Calculated properties

Within PBE0, titanium platinum silicide (TiPtSi) (F-43m, #216) is found to have a calculated Eg of 2.39 eV. tetragonal SrTiO3 (I4/mcm) was studied in r2SCANh, where its calculated Eg equals 3.07 eV. Experiment gives SrTiO3 (I4/mcm) a band gap of 3.26 eV (perovskite, single crystal, 3 K, optical absorption). Within r²SCAN, cesium tin lead iodide (Cs3Sn2PbI9) (P-3m1, #164) is found to have a calculated Eg of 0.85 eV. Within PBE0, SnSi2Ge3 (Cm, #8) is found to have a calculated Eg of 1.40 eV. The (10-10) surface of dhcp Al (9.9 Å thick film) was studied in GGA-PBE, where its calculated Eg equals 0.00 eV. Measurements on bulk Al (phase not stated) find a band gap of 0 eV (a metal, no gap). Within r2SCAN+D4, the (11-20) surface of ordered In0.5Ga0.5N (P3m1, #156) (8.4 Å thick film) is found to have a calculated Eg of 1.08 eV. Experiment gives In0.5Ga0.5N (alloy, wurtzite, P63mc) a band gap of 1.75 eV (film, 295 K, optical absorption). Within PBE0@PBE, zirconium oxide (ZrO2) (Pca21, #29) is found to have a calculated Eg of 6.57 eV. Experimentally, ZrO2 (phase not stated) has a band gap of 5.8 eV (indirect). Within HSEsol, the (1 1 0) surface of chalcopyrite MgSiAs2 (4.2 Å thick film) is found to have a calculated Eg of 1.79 eV. Experimentally, bulk MgSiAs2 (I-42d) has an optical gap of 1.83 eV (at an unstated temperature). Within GGA-PBE, lithium copper aluminum arsenide (Li2CuAlAs2) (R3m, #160) is found to have a calculated Eg of 0.00 eV. Within GGA-PBE, the (1 0 0) surface of Ag2Na2OTe (Cmm2, #35) (12.2 Å thick film) is found to have a calculated Eg of 1.20 eV. Within DFT-LDA, the (1 0 0) surface of tetragonal HfO2 (5.3 Å thick film) is found to have a calculated Eg of 2.45 eV. Measurements on bulk HfO2 (phase not stated) find a band gap of 5.5 eV. The (11-20) surface of cerium nickel arsenide (CeNiAs) (P63/mmc, #194) (4.0 Å thick film) was studied in GGA-PBEsol, where its calculated Eg equals 0.00 eV. WTeO6 (R-3) was studied in HSEsol, where its calculated Eg equals 3.21 eV. Within GGA-PBEsol, a (001) thin film of ordered In0.5Ga0.5Bi (around 15 angstroms thick, outermost bismuth swapped out for phosphorus) is found to have a calculated Eg of 0.00 eV. ordered AlAs0.75P0.25 (P-43m, #215) was studied in PBE+D3(BJ), where its calculated Eg equals 1.34 eV. The (0001) surface of Ag (R-3m, #166) (21.3 Å thick film) was studied in r²SCAN, where its calculated Eg equals 0.00 eV. As measured, bulk Ag (Fm-3m) has a band gap of 0 eV (a metal, no gap).